KAuI3 (P21/c): calculated and measured properties

### Volume
| source | value | notes |
|---|---|---|
| experiment | 39.01 Å³/atom | diffraction |
| r²SCAN+rVV10 | 37.74 Å³/atom | calculated |
| DFT (PBE) | 42.29 Å³/atom | calculated |